## lonsdaleite (C) (P63/mmc), +2% biaxial strain in the (0001) plane, other dimensions held
GW (G0W0@PBE) results
calculated smallest direct gap: 6.354 eV
measured: unstrained C (diamond, Fd-3m): smallest direct gap 7.4 eV (single crystal, 300 K, type IIa, optical)

## LiAg<sub>2</sub>Ge (Fm-3m)
DFT-PBEsol results
volume: 15.6 Å³/atom
measured: volume 15.82 Å³/atom (diffraction)

## cubic Si<sub>3</sub>N<sub>4</sub>
r2SCAN+D4 results
energy relative to the P31c structure: 135.0 meV/atom

## HfZr3Nb2N6 (P3m1)
DFT-PBE results
density of states within about 0.4 eV of the Fermi level: 0.368 states/eV per atom

## GaAl<sub>2</sub>BN<sub>4</sub> (P3m1)
DFT-PBE results
static dielectric constant: 12.5

## LaYAl<sub>2</sub>O<sub>6</sub> (R32), biaxially strained by +0.8% in the (0001) plane
HSE06@PBE results
calculated band gap: 6.71 eV

## CoFe (Fd-3m)
DFT-PBE results
remark: doubtful
density of states within about 0.4 eV of the Fermi level: 1.368 states/eV per atom

## WMoSe3Te (P3m1)
DFT-r2SCAN results
calculated smallest direct gap: 0.938 eV

## fcc In
LDA+SOC results
remark: doubtful
mean Fermi velocity: 13.76 10⁵ m/s

## V2GaN (P63/mmc)
DFT-PBE results
calculated band gap: 0.00 eV

## AlGa3N4 (P3m1), -2.25% uniaxial strain along [11-20]
DFT-PBEsol results
mean transverse strain: 0.547 %

## Hg<sub>3</sub>B<sub>2</sub>Ge<sub>3</sub>C<sub>2</sub> (P-6m2)
DFT-PBE results
formation energy: 1.01 eV/atom

## Ruddlesden–Popper Sr<sub>3</sub>V<sub>2</sub>O<sub>7</sub> (I4/mmm), -2% [001] uniaxial strain
DFT-PBEsol results
volume: 12.0 Å³/atom

## zinc-blende GaAs (F-43m)
GW (G0W0@PBE) results
calculated smallest direct gap: 1.308 eV
measured: band gap 1.43 eV (bulk)

## LiRuGa<sub>2</sub> (Fm-3m)
PW91 results
calculated band gap: 0.00 eV

## InGaP2 (P3m1)
HSE06@PBE results
calculated smallest direct gap: 1.287 eV
measured: InGaP2 (alloy, F-43m): band gap 1.9 eV (295 K)